PBEsol gives KI (space group Fm-3m) a volume per atom of 42.6 A^3/atom. In experiments on it, the volume is 43.78 Å³/atom (diffraction).